ordered CsNbI1.5Br1.5 (#38), Cl_{I} (5-fold site), substitution level 1/9; LDA; lattice parameter a 5.723 angstrom; lattice constant b 7.930 angstrom; c-axis lattice parameter 14.09 angstrom; mean distance between the dopant and its 2 nearest neighbours 2.573 angstrom; relative variation of the volume per atom -1.288 %
AuAg (#187), neutral Au_{Ag}, simulation box of 36 atoms; GGA-PBE (remark: doubtful); density of states N(E) averaged over approximately E_F ± 0.4 eV 0.315 states/eV per atom
tetragonal silicon disulfide; HSE; computed electronic band gap 4.33 eV
MgZnSiO4 (#74), neutral V_{Si}, 28-atom supercell, elemental reference states; MACE-MPA-0+D3(BJ) (machine-learned potential); E_f 11.65 eV
6H-cadmium(II) iodide (#156), Se_{I} (site 3 of 6), Se doping level: 16.7%; LDA; computed maximum gap around the Fermi energy 1.339 eV; computed energy of the lowest unoccupied state relative to the highest occupied state 0.000 eV; vs experimental value: CdI2 (P63mc): band gap = 3.2 eV (an indirect gap, at an unstated temperature, by optical absorption, on a single crystal)
BN (P-6m2), sheet, 4 layers; LDA (remark: doubtful); IP 6.13 eV
wurtzite ZnTe (P63mc), (10-10) surface, 11.1 Å film; GGA-PBEsol; computed electronic band gap 1.67 eV; vs experimental value: ZnTe (P63mc): band gap = 2.3 eV (nanostructure, micro-photoluminescence of single nanowires at room temperature)
2H-tantalum(IV) sulfide (#194), neutral N_{i}, simulation box of 24 atoms; GGA-PBEsol; density of states N(E) averaged over approximately E_F ± 0.4 eV 0.426 states/eV per atom
Sb2S3, I substituting for S (6-fold site) in a sheet, under -0.5% of biaxial strain in its plane, 16.7% I; GGA-PBEsol (remark: doubtful); total spin magnetic moment of the cell 0.214 μ_B; max. atomic spin moment m_s 0.049 μ_B
ZrWTe8 (#89), (100) facet, 19.8 Å thick layer; GGA-PBE; density of states N(E) averaged over approximately E_F ± 0.2 eV 0.550 states/eV per atom
wurtzite gallium(III) arsenide (#186), (10-10) facet, 10.4 Å thick layer; HSE06@PBE; computed electronic band gap 1.61 eV; vs experimental value: bulk GaAs (sphalerite, F-43m): band gap = 1.42 eV (298 K)
ordered Si0.75Ge0.25O2 (#148), Sb_{Si}, substitution level 1/6; GGA-PBE (remark: doubtful: it includes the strain energy of another functional's geometry); substitution energy E_sub 5.43 eV